Calculated properties

| Crystal | Symmetry | System | Method | Remark | Volume per atom [Å³ per atom] | measured |
|---|---|---|---|---|---|---|
| C6H14N2Te10 | P-1 | -1.6% uniaxial strain along [100] | rVV10 | - | 17.8 | - |
| Nb₅BaO₈ | P4/m | - | r2SCAN meta-GGA | - | 12.9 | - |
| Nb5S2 | I4/mmm | - | r²SCAN+D3(BJ) | - | 16.9 | - |
| NaCl-type tin monosulfide | - | at p = 3 GPa | HSE06 hybrid DFT | - | 23.2 | SnS (Fm-3m) at ambient pressure: volume = 24.39 Å³/atom (diffraction) |
| Mg₂CaCs₂Te₄ | C2/m | - | r2SCAN meta-GGA | - | 38.6 | - |
| SiHF₃ (trifluorosilane) | P6₃ | at p = 2 GPa | HSE06+D3 | - | 13.1 | - |
| NbTi₂CrN₄ | Cm | FM configuration | r2SCAN meta-GGA | - | 9.7 | - |
| PdMoNb₆ | I4/mmm | under biaxial strain of -1% in the (110) plane | DFT (PBEsol) | - | 16.7 | - |
| In₂Pd | I4/mcm | - | DFT (PBEsol) | - | 20.0 | - |
| CSi₄ | I4₁/amd | - | PET-MAD-S 1.6 (machine-learned potential) | - | 15.6 | - |
| Ru₃Ir₃W₂ | P-3m1 | - | MS1 | - | 14.0 | - |
| NiRu₂Si₂ | P3m1 | - | MACE-MPA-0 (machine-learned potential) | - | 14.7 | - |
| Fe4IrCoSi2 | P-4m2 | - | SevenNet-l3i5 (machine-learned potential) | - | 11.5 | - |
| MgRb₂GeS₄ | I-42m | - | PET-MAD-S 1.6 (machine-learned potential) | - | 26.1 | - |
| ZnRh₂Ba₂ | Immm | - | DFT (PBEsol) | - | 23.4 | - |
| Pd6CdSb | P4/mmm | - | r2SCAN meta-GGA | - | 16.1 | - |
| Al₂Au₂InP₅ | C222₁ | - | DFT (PBEsol) | - | 21.4 | - |
| Be₂Si₂BiAs₃ | C2 | - | DFT (PBEsol) | - | 20.6 | - |
| Co₆TiGe₆ | P6/mmm | -3% uniaxial strain parallel to [11-20] | MACE-MPA-0 (machine-learned potential) | - | 13.0 | - |
| Cu₂MgSiSSe₃ | Cm | - | r2SCAN meta-GGA | - | 21.0 | - |
| Cu₄PdSr | P-6m2 | - | N12 | - | 16.2 | - |
| Ni₇Ta | C2/m | (010)-layered antiferromagnetic order | DFT (PBEsol) | - | 11.1 | - |
| Hf2ZrMoO8 | P-42m | - | DFT (PBEsol) | - | 10.6 | - |
| Mn2Hf3Si4 | C2/m | +0.75% biaxial strain in the (001) plane | DFT (PBEsol) | - | 15.2 | - |
| Ni₅Mn | P-62m | - | PET-OMat-S (machine-learned potential) | - | 11.1 | - |
| FeAc₂NaO₆ | Fm-3m | - | r²SCAN+rVV10 | not the ground state | 12.4 | - |
| Co₂B (dicobalt boride) | Pnma | - | SevenNet-l3i5 (machine-learned potential) | doubtful: it relaxed to a cell whose proportions differ from the given one's by over 8% | 8.9 | Co2B (I4/mcm): volume = 8.85 Å³/atom (diffraction) |
| PdCs₂TeO₆ | P-3m1 | - | DFT (PBEsol) | - | 18.9 | - |
| In₄LiCo₂Ti₄ | P2/m | - | BEEF-vdW | - | 18.1 | - |
| In₉Ir₂Ba | P6/mmm | - | DFT (PBEsol) | - | 24.3 | volume = 24.16 Å³/atom (293 K, diffraction) |
| Cu₆Ir | R-3m | +1% uniaxial strain parallel to [0001] | PET-MAD-S 1.6 (machine-learned potential) | - | 12.1 | - |
| C₈H₁₀ | Pbca | under biaxial strain of -4.5% in the (100) plane | DFT-LDA | - | 8.0 | unstrained C8H10 (Pbca): volume = 9.77 Å³/atom (150 K, diffraction) |